Li₄K₂S₃ (#139); r²SCAN+rVV10; formation energy -1.45 eV/atom
AgCs₃Te₂ (#167); r2SCAN; formation energy -1.01 eV/atom
ReLaRb₂O₆ (#225); PBE; formation energy -2.20 eV/atom
TcCoCl₆ (#146); r²SCAN+U+rVV10; formation energy -1.01 eV/atom
LaGeAsO₆ (#149); r2SCAN; formation energy -2.30 eV/atom
NiMnO₄H₂ (#12); r²SCAN+rVV10; formation energy -1.51 eV/atom
AlTiGe (#63), treated as non-magnetic; r2SCAN; formation energy -0.45 eV/atom
SnPtPrLi (#216); r2SCAN; formation energy -0.60 eV/atom
Pb2Cu2F15 (P321); r2SCAN; formation energy -1.68 eV/atom
Fe7Pd (Im-3m); r2SCAN; formation energy -0.01 eV/atom
InAu₂Ca₂ (#15); r2SCAN; formation energy -0.76 eV/atom
ZrRuGa (P-62m); PBE; formation energy -0.58 eV/atom
EuLi₂GeO₄ (#121); r2SCAN; formation energy -2.40 eV/atom
Hg₅Te₂I₂ (#12); rev-vdW-DF2; formation energy -0.09 eV/atom
SnCdSr (#189); PBE; formation energy -0.52 eV/atom
Cr₇Se₉Cl₃ (#1); r2SCAN; formation energy -0.96 eV/atom
HgAuPd₂ (#225); r2SCAN; formation energy -0.20 eV/atom
Fe₇Mo₆ μ phase; PBE; formation energy -0.02 eV/atom
RuSr₂H₄ (#63); r²SCANh; formation energy -0.53 eV/atom
elpasolite CoKCs₂F₆; r²SCAN+rVV10; formation energy -2.84 eV/atom
lithium borocarbide (#194); r2SCAN; formation energy -0.44 eV/atom
ferrosoferric oxide (#74); r2SCAN; formation energy -1.64 eV/atom [lab value: Fe3O4 (magnetite, Fd-3m): formation enthalpy -1118.4 kJ/mol (298.15 K)]
PdTeBr₆ (#15); r²SCAN+rVV10; formation energy -0.32 eV/atom
RuFeO₃F₂ (#2); r2SCAN; formation energy -1.67 eV/atom
Zr2SnGeTe2 (P4/nmm); r2SCAN; formation energy -0.81 eV/atom
defect chalcopyrite Al₂CdTe₄; PBEsol; formation energy -0.41 eV/atom
VBaCsSe₄ (#11); PBE; formation energy -1.29 eV/atom
PtMn₃B₂ (#38), treated as non-magnetic; r2SCAN; formation energy 0.25 eV/atom
ReCuBa₂O₆ (#160); r2SCAN; formation energy -2.25 eV/atom
KThF5 (P212121); r2SCAN; formation energy -4.03 eV/atom
cadmium gallium sulfide (#164); r2SCAN; formation energy -0.77 eV/atom
lutetium(III) phosphate (#63); PBE; formation energy -2.89 eV/atom [lab value: LuPO4 (I41/amd): formation enthalpy -1956 kJ/mol (powder, 298.15 K, oxide-melt solution calorimetry)]